- RbKO2 [Aem2], 1 + 1 superlattice: PBEsol E_form -1.11 eV/atom
- post-perovskite sodium zinc fluoride: WC (remark: doubtful: it includes the strain energy of another functional's geometry) E_form -2.75 eV/atom [expt.: NaZnF3 (Pnma): formation enthalpy -1344 kJ/mol, or -2.785 eV/atom (powder, 298 K, solution calorimetry in nitric acid)]
- Zr2CuAs2 [P63/mmc]: HSE06 E_form -0.94 eV/atom
- CuScS2 [I-42d]: rVV10 E_form -1.29 eV/atom